Within r²SCAN, Sr2HfSnO6 [P4/mmm] is found to have a ΔHf of -3.11 eV atom⁻¹.
A two-dimensional structure of Sn3Se5S (-1% biaxial strain in its plane) was studied in HSE (remark: doubtful: the run may have ended in a false, metastable or unconverged electronic or spin state), where its ionization potential (IP) equals 6.63 eV.
Within r²SCAN, RuPt [P-6m2] (-3% biaxial strain in the (11-20) plane) is found to have an average DOS within approximately ±0.2 eV of the Fermi level of 1.209 states/eV per atom, an average electron speed at the Fermi level of 3.900 10⁵ m/s, a strain energy Es of 33.56 meV per atom and a half-trace of the in-plane stress tensor (compression negative) of -11.34 GPa.
Within PET-OMat-S (machine-learned potential), CuZr [Cmcm] (+1.5% biaxial strain in the (100) plane) is found to have a mean atomic volume of 17.7 Å^3/atom.
Within PBE+D4, CdO [Fm-3m] is found to have a mean atomic volume of 13.3 Å^3/atom. As measured, it has a volume of 12.94 Å³/atom (diffraction).
Within PBE+D3, In3Ga2P4As [R3m] is found to have a mean atomic volume of 24.7 Å^3/atom.
Pt3S2Se4 [C2/m] (-0.8% biaxial strain in the (001) plane) was studied in PBE+D3(BJ) (remark: without LO-TO splitting), where its top zone-centre optical mode equals 314 1/cm.
Within GGA-PBE, GeSi3O8 [Pmmm] is found to have a theoretical E_gap of 3.98 eV.
LiAlTi2O6 [Pmm2] (at 6 GPa) was studied in GGA-PBE, where its unit-cell parameter a equals 3.186 Å, its b lattice parameter equals 8.654 Å, its unit-cell parameter c equals 3.922 Å, its calculated density equals 3.465 g/cc, its nearest-neighbor distance averaged over all atoms equals 1.826 Å and its min. Ti–1NN distance equals 1.736 Å.
A sheet of NbWReS6 (+2.4% biaxial strain in its plane) was studied in r²SCAN, where its ionization potential (IP) equals 5.75 eV.
wurtzite CuCl was studied in GGA-PBE, where its K0 equals 48 GPa. Experimentally, CuCl (sphalerite, F-43m) has a bulk modulus of 39.3 GPa.
LiAgSn2 [P-3m1] was studied in GGA-PBEsol, where its average DOS within approximately ±0.2 eV of the Fermi level equals 0.383 states/eV per atom and its average electron speed at the Fermi level equals 9.321 10⁵ m/s.
Within optB88-vdW, Sn2Pt2S7Se [Cm] is found to have a conduction-band effective mass of 0.52 m_e.
ScAlN2 [P4/mmm] was studied in LDA, where its theoretical E_gap equals 0.56 eV.
PbAl2ZrO6 [I-42m] was studied in MACE-MPA-0+D3(BJ) (machine-learned potential) (remark: without LO-TO splitting), where its top zone-centre optical mode equals 716 1/cm.
Fe4PtNi5 [P2/m] was studied in SevenNet-0 (machine-learned potential), where its K0 equals 185 GPa.
Ti2Ta2Al5Ni [P4mm] was studied in r²SCAN (remark: doubtful: it includes the strain energy of another functional's geometry), where its ΔHf equals -0.44 eV atom⁻¹.
Within GGA-PBE, CuTaO3 [R-3c] (remark: doubtful: it includes the strain energy of another functional's geometry) is found to have a ΔHf of -1.99 eV atom⁻¹.
Within revPBE, gupeiite (Fe3Si) is found to have a net magnetization of 1.19 μ_B/atom. Experiment gives it a saturation moment per atom of 1.15 μB (D0_3, polycrystal, 300 K, MPMS magnetometry).
A two-dimensional structure of ZrNCl (-2.4% biaxial strain in its plane) was studied in WC, where its lowest optical phonon frequency at Γ (imaginary shown as negative) equals 61.18 1/cm.
Within PET-MAD-S 1.6 (machine-learned potential), WNbO4 [Cmmm] (+1.5% biaxial strain in the (001) plane) (remark: without LO-TO splitting) is found to have a top zone-centre optical mode of 626 1/cm.
Al5As2Sb3 [R3m] was studied in PET-OMat-S (machine-learned potential), where its lowest optical phonon frequency at Γ (imaginary shown as negative) equals 39.25 1/cm.
WTiGe2Si2 [P4mm] was studied in GGA-PBE, where its average DOS within approximately ±0.2 eV of the Fermi level equals 0.339 states/eV per atom.
Within GGA-PBEsol, SnSi5Ge5C [Pm] (+2% uniaxial strain along [100]) is found to have an average DOS within approximately ±0.4 eV of the Fermi level of 0.124 states/eV per atom, a strain energy Es of 2.709 meV per atom and a tension-positive uniaxial stress of 2.159 GPa.
Within GGA-PBEsol, beta-TaNO [P21/c] is found to have a calculated density of 11.02 g/cc, a nearest-neighbor distance averaged over all atoms of 2.023 Å, a unit-cell parameter a of 4.958 Å, a b lattice parameter of 5.028 Å, a unit-cell parameter c of 5.178 Å and a β (conventional cell) of 99.82 degrees. Experiment gives it a = 4.967, b = 5.035, c = 5.183 Å (baddeleyite (monoclinic), 300 K, powder XRD, on the paper's own axes).
Within PBE+D3(BJ), W4Se7S [Cm] (-3% biaxial strain in the (001) plane, other dimensions held) is found to have a hole conductivity effective mass (directional harmonic mean) of 0.748 m_e, a strain energy Es of 19.42 meV per atom and a half-trace of the in-plane stress tensor (compression negative) of -5.736 GPa.
Within LDA, TiNiSi4 [Amm2] (at 4 GPa) is found to have a mean atomic volume of 12.4 Å^3/atom.
Ta2WRu [P4/mmm] (+1.5% uniaxial strain along [110]) was studied in GGA-PBEsol, where its lowest optical phonon frequency at Γ (imaginary shown as negative) equals 93.66 1/cm.
Within GGA-PBE, ScInGa2O6 [R3] is found to have a lowest optical phonon frequency at Γ (imaginary shown as negative) of 141.1 1/cm, an average electronic part of the relative permittivity of 4.705, a mean long-wavelength refractive index of 2.169 and a birefringence Δn (ne − no) of -0.046.
Within PET-OMat-S (machine-learned potential), Hf3Zr4N7 [C2/m] (+3% biaxial strain in the (100) plane, other dimensions held) is found to have a strain energy Es of 35.11 meV per atom and a half-trace of the in-plane stress tensor (compression negative) of 14.85 GPa.
Within rev-vdW-DF2, β-SnSe (-0.75% biaxial strain in the (010) plane) is found to have a unit-cell parameter a of 4.229 Å, a b lattice parameter of 11.80 Å, a unit-cell parameter c of 4.247 Å, a calculated density of 6.193 g/cc, a nearest-neighbor distance averaged over all atoms of 2.748 Å and a min. Sn–1NN distance of 2.748 Å. Experiment gives unstrained SnSe (orthorhombic, Pnma) a density of 6.18 g/cm³.
Within PBE+D3(BJ), Bi2Te3 [R-3m] (remark: doubtful: the gap is so narrow that the bands may be inverted) is found to have a conduction-band effective mass of 0.09 m_e. In the lab, it shows an electron mass of 0.58 m_e (tetradymite, density-of-states).